DFT results

Task: estimate the LAK result for Sc3RhC4 in Immm (r2SCAN-relaxed structure, a < b < c) (remark: the lattice has imaginary phonons at 295 K in one or more functionals).
Answer: average carrier speed at the Fermi level 4.66 ×10⁵ m/s

Q: What does rev-vdW-DF2 give for formation of cyclo[CH2CH2CH2CH2CH2CH]* and H* from cyclo[CH2CH2CH2CH2CH2CH2]* on the Mo(110) facet (remark: this method missed its lab check)?
A: The transition-state energy relative to the adsorbed reactant is 0.68 eV and the E_a,app (from the gas-phase reactant) is 0.05 eV.

Task: estimate the HSE06 result for wurtzite Al0.75Sc0.25N with compensating vacancies on 2.08% of the cation sites and compensating vacancies on 2.08% of the N sites (stress-free, one quasi-random Al35Sc12N47 cell).
Answer: v_L along c at constant D 8.90 km s⁻¹

Q: What does r2SCAN+rVV10 give for the reaction Hf-O + CH3OH → Hf-OCH3 + H-O of one molecule with one Hf-O bond in glassy HfO2 (one Hf–O bond (2.4 Å, chosen for a low saddle-point energy), Hf under attack 6-fold coordinated by O, leaving O 4-fold by Hf at 88°, 122° and 132° to the bond) (remark: this method missed its lab check on reaction energies; a learned potential made the glass; other bonds change too; the search is unsure in glasses with a metal; the attacked bond doesn't fully break)?
A: The reaction energy relative to the gas-phase molecule and the pristine glass (negative = exothermic) is 0.49 eV.

Task: estimate the LAK result for YCo2B2 in I4/mmm (r2SCAN lattice parameters and atomic positions).
Answer: product of bulk resistivity and electron mean free path for current along a, with constant mean free path 17.5 ×10⁻¹⁶ Ω m², ρ₀λ product along c (constant mean free path approximation) 10.2 ×10⁻¹⁶ Ω m² and ρ_0λ from the directionally averaged conductivity in the constant-mean-free-path approximation 14.2 ×10⁻¹⁶ Ω m²

Task: estimate the one-shot HSE06 on r2SCAN+rVV10 orbitals and geometries result for a free-standing Hf0.5Zr0.5O2 slab (parent phase: polar orthorhombic Pca21, orientation: (110), cation layers: 8) (c-axis polarization, plane-by-plane Hf/Zr alternation, top and bottom each with 1 NH in place of O per 37 Å² cell) (remark: not checked against measurements).
Answer: surface energy per unit area (mean of both faces, relative to the crystal and free NH3 and H2O at 0 K) 2.1 J m⁻², relative energy (references: monoclinic P21/c bulk, free NH3 and free H2O, 0 K) 661.1 meV per cation, E(parent bulk) − E(monoclinic P21/c bulk) 66.7 meV per cation and reaction energy relative to the bare film per O replaced by NH, with NH3 consumed and H2O released (negative if favorable) 1.097 eV

Task: estimate the rev-vdW-DF2 result for an ordered monolayer of the phosphonic acid C8H19O3P (R-PO(OH)2 → RPO3* + H2, R = octyl) on pristine Ru(0001) (2-molecule cell, 4.54 molecules/nm²) (remark: this kind of calculation missed its lab check; such tilts were far too large).
Answer: average inclination of the tails to the substrate normal 37.5 degrees

Task: estimate the r²SCAN result for a vacant O site (Va_O) in monoclinic ZrO2 in P2_1/c (O site in a shell of 4 Zr, mean radius 2.21 Å, charge states 0 and -1 with net moments of 0 μB and 1 μB respectively) (remark: the host also self-traps holes; such values missed their lab check).
Answer: free-to-bound emission linewidth at 0 K (hole capture in charge state -1) 0.46 eV

Task: estimate the HSE06 result for a Ni substitutional on Si (Ni_Si) in sinoite (Si2ON2) (remark: this method missed its lab check on levels).
Answer: free-to-bound emission linewidth at 300 K (hole capture in charge state -2) 0.71 eV

Task: estimate the rev-vdW-DF2 result for the reaction Si2H6* + I* → SiH3SiH2* + HI* on Si-terminated ZrSi2(021) (axes c < a < b) (remark: not checked against measurements; a pose with a barely broken bond is lower).
Answer: ΔE_r (each adsorbed species calculated separately) 0.56 eV

Task: estimate the ωB97M-V/SMD//B3LYP-D4 result for the formation of In(OH)2(OOH)(H2O) and In(OH)3(H2O) from H2O2 and In(OH)2(OIn(OH)2(H2O))(H2O) in aqueous solution (1 M undissociated species in pure water, implicit solvent only) (remark: checked against only a few measurements).
Answer: Δ_rG(25 °C) 43.7 kJ/mol and electronic energy change of the reaction 65.1 kJ/mol

Q: What does PBE0-D3(BJ) give for gaseous RhBr3 (remark: a ground state's spin is unsure)?
A: The d(Rh-Br), centre to ligand is 2.287 Å, the IAO atomic charge at the Rh center is 0.60 e and the q_Bader(Rh), central atom is 0.65 e.

Task: estimate the r²SCAN result for IrGe4 in P3_121.
Answer: unit-cell edge length a 6.233 Å and unit cell dimension c 7.805 Å
As measured, it has a = 6.197, c = 7.765 Å (290 K, X-ray diffraction).

Q: What does r2SCAN + Boltzmann transport with a constant mean free path give for Zr5Pd9P7 in Amm2 (r2SCAN structure, axes a < c < b) (remark: this method missed its lab check; a component's sign depends on the scattering that is assumed)?
A: The weak-field ordinary Hall coefficient at 295 K with the magnetic field along the a axis is 3.97 ×10⁻¹⁰ m³/C, the low-field Hall coefficient R_0 for H ∥ b at T = 295 K is -0.784 ×10⁻¹⁰ m³/C, the ordinary weak-field Hall coefficient at 295 K with the field along the c axis (negative for electron-like carriers) is 39.0 ×10⁻¹⁰ m³/C and the orientationally averaged weak-field ordinary Hall coefficient at 295 K is 14.1 ×10⁻¹⁰ m³/C.

Q: What does RPBE//rev-vdW-DF2 give for SiCH3 adsorbed on Si-terminated IrSi(011) (axes b < a < c) (remark: the same calculation in rev-vdW-DF2 missed its lab check)?
A: The formation energy E_f with respect to gaseous CH4, SiH4 and H2 is -0.44 eV.

Task: estimate the r2SCAN+rVV10 result for a short-circuited Pt(111)/wurtzite AlN(0001)/Pt(111) capacitor (6 cation planes thick, fcc Pt strained to fit the film, abrupt single-domain model, at the interface that the polarization points away from) (remark: not checked against measurements; an electrode reconstructed).
Answer: 2D density of N(film)···Pt(electrode) close contacts 12.0 per nm², d_min(N_film–Pt_electrode) 2.16 Å, mean separation of film N and electrode Pt atoms in contact across the interface 2.17 Å, 2D density of Al(film)···Pt(electrode) close contacts 28.0 per nm², d_min(Al_film–Pt_electrode) 2.78 Å and mean separation of film Al and electrode Pt atoms in contact across the interface 3.00 Å